{"compound": "2H-silver gallate", "method": "HSE06@PBE", "theoretical bandgap [eV]": 1.95, "measured": "AgGaO2 (R-3m): optical gap = 2.38 eV (optical onset)"}
{"compound": "SrMg5", "space_group": "P6/mmm", "method": "vdW-DF3-opt2", "theoretical bandgap [eV]": 0.00}
{"compound": "KYHfTiO6", "space_group": "F-43m", "method": "GW (G0W0 from HSE06)", "theoretical bandgap [eV]": 4.31}
{"compound": "selenium(VI) oxide (SeO₃)", "space_group": "P-42₁c, No. 114", "system": "at 2 GPa", "method": "DD-RSH-CAM", "theoretical bandgap [eV]": 6.39}
{"compound": "TaRu8", "space_group": "I4/mmm", "method": "mBEEF", "theoretical bandgap [eV]": 0.00}
{"compound": "BeMg3Se2Te2", "space_group": "Pmm2", "method": "hybrid DFT (HSE06)", "theoretical bandgap [eV]": 2.87}
{"compound": "NiOs₂W", "space_group": "P4/mmm, No. 123", "system": "on the lattice of WFe2Ni", "method": "PBEsol+SOC", "theoretical bandgap [eV]": 0.00}
{"compound": "C₄H₆N₆O₃", "space_group": "C2/c, No. 15", "method": "rVV10", "theoretical bandgap [eV]": 1.99}